DFT results

Q: What does SCAN give for CoPt3Si8 in R-3m?
A: The volume is 14.8 Å³ per atom.

Task: estimate the GGA-PBE result for Ga4AsSb3 in Fmm2.
Answer: volume 28.4 Å³ per atom

Q: What does GGA-PBEsol give for In₆AlP₅As₂ in R3m ((0001) in-plane biaxial strain of +1.5%)?
A: The volume is 25.9 Å³ per atom.

Task: estimate the r²SCAN result for KSrCO₃F in P6̄m2 (ε_[0001] = +1.5%, uniaxial).
Answer: volume 16.2 Å³ per atom
Experimentally, unstrained KSrCO3F (P-6m2) has a volume of 16.07 Å³/atom (293 K, diffraction).

Q: What does GGA-PBEsol give for KAlF₄ (potassium aluminium tetrafluoride) in Cmmm?
A: The volume is 14.5 Å³ per atom.
Experiment gives KAlF4 (P4/mbm) a volume of 13.06 Å³/atom (diffraction).

Task: estimate the GGA-PBE result for HfWSi₄ in Cmmm.
Answer: volume 14.9 Å³ per atom

Q: What does SevenNet-l3i5 (machine-learned potential) give for rock-salt indium mononitride?
A: The volume is 13.1 Å³ per atom.
As measured, InN (P63mc) has a volume of 15.39 Å³/atom (diffraction).

Q: What does GGA-PBE give for face-centered cubic cobalt metal?
A: The volume is 10.9 Å³ per atom.
Experimentally, it has a volume of 11.13 Å³/atom (291 K, diffraction).

Task: estimate the SevenNet-0 (machine-learned potential) result for InSn₂NbO₆ in P4/mmm.
Answer: volume 14.3 Å³ per atom

Q: What does GGA-PBE give for LuOs3B2 in P6/mmm (-0.8% biaxial strain in the (10-10) plane)?
A: The volume is 13.1 Å³ per atom.
Experimentally, unstrained LuOs3B2 (P6/mmm) has a volume of 13.16 Å³/atom (diffraction).

Task: estimate the PET-OMat-S (machine-learned potential) result for HfSnSi2O8 in P3 (at 4 GPa).
Answer: volume 18.5 Å³ per atom

Q: What does MACE-MPA-0 (machine-learned potential) give for LiNiO₂ (lithium nickel dioxide) in C2/m?
A: The volume is 8.8 Å³ per atom.

Task: estimate the GGA-PBEsol result for PbSnOH₂ in Pmmn.
Answer: volume 15.7 Å³ per atom

Task: estimate the SevenNet-l3i5 (machine-learned potential) result for MnHfO3 in R-3.
Answer: volume 12.5 Å³ per atom

Q: What does GGA-PBE give for YCrO4 in I41/a (-2% biaxial strain in the (001) plane)?
A: The volume is 11.8 Å³ per atom.
In the lab, unstrained YCrO4 (I41/amd) shows a volume of 13.17 Å³/atom (diffraction).

Q: What does GGA-PBE give for NiCo₂Sn₂ in P3m1?
A: The volume is 15.8 Å³ per atom.